{"formula": "ordered PbSe0.125S0.125Te0.75", "sg": "P-1", "xc": "GFN1-xTB (tight binding)", "bulk modulus [GPa]": 97}
{"formula": "Sn2F3Cl", "sg": "P213", "case": "Se(Cl) defect, sublattice concentration 1/4", "xc": "HSE12s", "calculated widest gap near the Fermi level [eV]": 3.148, "calculated gap between filled and empty levels [eV]": 0.000, "net spin moment of the cell [μB]": 1, "largest spin moment on one atom [μB]": 0.511}
{"formula": "CdGaAsS", "sg": "R3m", "case": "(11-20) facet, slab thickness = 8.1 Å", "xc": "MS-B86bl", "electron affinity [eV]": 3.63}
{"formula": "D024 ZrPd3", "sg": "P63/mmc", "case": "(0001) facet, slab thickness = 6.9 Å", "xc": "r2SCAN meta-GGA", "mean distance to the nearest neighbour [Å]": 2.777, "distance between the film's outermost nuclei [Å]": 4.561, "shortest distance between two atoms [Å]": 2.766}
{"formula": "La6NbO12", "sg": "R-3", "case": "Se(O) defect (next to 4 La), with 8.33% selenium", "xc": "HSEsol+SOC", "density of states within about 0.4 eV of the Fermi level [states/eV per atom]": 0.132}
{"formula": "ordered Cs0.5Li0.5Cl", "sg": "P4/nmm", "case": "Br(Cl) defect (6-fold site), sublattice concentration 1/16", "xc": "HSE06 hybrid DFT", "calculated widest gap near the Fermi level [eV]": 6.483, "calculated gap between filled and empty levels [eV]": 6.483}
{"formula": "SrRu2O6", "sg": "P63/mcm", "xc": "MACE-MPA-0 (machine-learned potential)", "bulk modulus [GPa]": 79}
{"formula": "Ti2Pd2Au2InAl", "sg": "P-4m2", "case": "neutral In-on-Pd antisite, 32-atom cell", "xc": "BEEF-vdW", "density of states within about 0.4 eV of the Fermi level [states/eV per atom]": 0.609}
{"formula": "CdCl2-type CdBr2", "sg": "R-3m", "case": "sheet, 1 layer", "xc": "r²SCAN+D3(BJ)", "mean distance to the nearest neighbour [Å]": 2.790, "height between the outermost atoms [Å]": 3.154, "lattice constant a [Å]": 3.987}
{"formula": "TiCoAl", "sg": "I4mm", "case": "neutral v(Co) defect, calculated in a cell of 27 atoms", "xc": "rMS-RPBEl", "density of states within about 0.4 eV of the Fermi level [states/eV per atom]": 0.910}
{"formula": "HgZn2Se3", "sg": "Cc", "case": "(010) surface, 6.2 Å film", "xc": "DFT-LDA", "electron affinity [eV]": 4.01}
{"formula": "ZrGa2Al3", "case": "(001) film, about 12 Å thick (on the ordered crystal's own axes)", "xc": "N12", "work function [eV]": 3.84}
{"formula": "ordered Hf0.5Ti0.5In0.5Al0.5", "sg": "I4/mmm", "xc": "GGA-PBEsol", "volume [Å³ per atom]": 18.3}
{"formula": "MgBeGe2P4", "sg": "I-4", "xc": "GGA-PBEsol", "bulk modulus [GPa]": 78}
{"formula": "TiWMoAl9", "sg": "Fmm2", "case": "Zn substituting for Al (next to 8 Al, 1 Mo, 1 Ti and 2 W), 1 in 27", "xc": "r²SCAN+SOC", "substitution energy [eV]": -0.09}
{"formula": "Sr2Mg5Ag5", "sg": "Pmmm", "xc": "LAK", "remark": "doubtful: it includes the strain energy of another functional's geometry", "formation energy [eV per atom]": -0.13}
{"formula": "InCrS3", "case": "Sb(S) defect (next to 1 Cr and 2 In) in a sheet, sublattice concentration 1/12", "xc": "HSE06 hybrid DFT", "remark": "doubtful", "work function [eV]": 5.89}
{"formula": "NbVCu2Ge4", "sg": "P4mm", "case": "neutral H interstitial, 32-atom cell", "xc": "HSE06 hybrid DFT", "density of states within about 0.4 eV of the Fermi level [states/eV per atom]": 0.175}
{"formula": "K2PdNiH6", "sg": "P-3m1", "case": "Fe(Ni) defect, sublattice concentration 1/6", "xc": "r2SCAN meta-GGA", "density of states within about 0.4 eV of the Fermi level [states/eV per atom]": 0.104, "spin polarisation near the Fermi level [%]": -21.97, "net spin moment of the cell [μB]": 1.969, "largest spin moment on one atom [μB]": 1.547}
{"formula": "BaFeTeO6", "sg": "P312", "case": "(11-20) facet, slab thickness = 7.6 Å", "xc": "GGA-PBEsol", "surface energy [J/m²]": 1.02}
{"formula": "Y8ZnAl2", "sg": "P-1", "case": "Lu substituting for Y (next to 2 Al, 10 Y and 1 Zn), 1 in 24", "xc": "HSE12", "density of states within about 0.4 eV of the Fermi level [states/eV per atom]": 0.671}
{"formula": "LaPdMnGe2", "sg": "I-4m2", "case": "(1 0 0) facet, slab thickness = 6.4 Å", "xc": "r2SCAN meta-GGA", "work function [eV]": 3.78}
{"formula": "Sr4Sn4O11", "sg": "Pm", "case": "Pb substituting for Sn (5-fold site), 25% Pb", "xc": "HSE06 hybrid DFT", "calculated widest gap near the Fermi level [eV]": 1.447, "calculated gap between filled and empty levels [eV]": 1.447}
{"formula": "Pt2Sn3", "sg": "R-3c", "case": "(10-11) facet, slab thickness = 11.1 Å", "xc": "mBEEF", "remark": "doubtful", "density of states within about 0.2 eV of the Fermi level [states/eV per atom]": 0.519}
{"formula": "Ti2AlC", "sg": "R3m", "case": "neutral v(Al) defect, 64-site supercell, all Δμ = 0 relative to the elemental phases", "xc": "GGA-PBEsol", "formation energy [eV]": 2.85}
{"formula": "ordered PdSe0.5S1.5", "sg": "P21", "case": "As(Se) defect, sublattice concentration 1/4", "xc": "HSE06 hybrid DFT", "remark": "doubtful: it includes the strain energy of another functional's geometry", "substitution energy [eV]": 0.93}
{"formula": "cotunnite (PbCl2)", "sg": "Pnma", "case": "Tl(Pb) defect, sublattice concentration 1/8", "xc": "HSE06 hybrid DFT", "calculated widest gap near the Fermi level [eV]": 3.108, "calculated gap between filled and empty levels [eV]": 0.824, "net spin moment of the cell [μB]": 1, "largest spin moment on one atom [μB]": 0.366, "experiment": "PbCl2 (Pnma): band gap = 4.86 eV (probably a direct gap, at an unstated temperature, from optical spectra, on microcrystals embedded in NaCl)"}
{"formula": "V-phase Sc2AlSi2", "case": "(1 0 0) facet, slab thickness = 9.8 Å", "xc": "BLYP", "remark": "doubtful", "density of states within about 0.2 eV of the Fermi level [states/eV per atom]": 0.632}
{"formula": "Y3Cu2Ga9", "sg": "C2/m", "case": "neutral v(Ga) defect (6-fold site), 28-site supercell, all Δμ = 0 relative to the elemental phases", "xc": "GGA-PBEsol", "formation energy [eV]": 1.09}
{"formula": "In7N6As", "sg": "P1", "xc": "HSE06 hybrid DFT", "density of states within about 0.4 eV of the Fermi level [states/eV per atom]": 0.044}
{"formula": "zinc-blende AlP", "xc": "HSE06 hybrid DFT", "bulk modulus [GPa]": 91, "experiment": "bulk modulus = 95 GPa"}
{"formula": "V2Au3", "sg": "P4/nmm", "case": "(1 1 0) facet, slab thickness = 7.0 Å", "xc": "GGA-PBEsol", "remark": "not the ground state; doubtful", "work function [eV]": 4.83}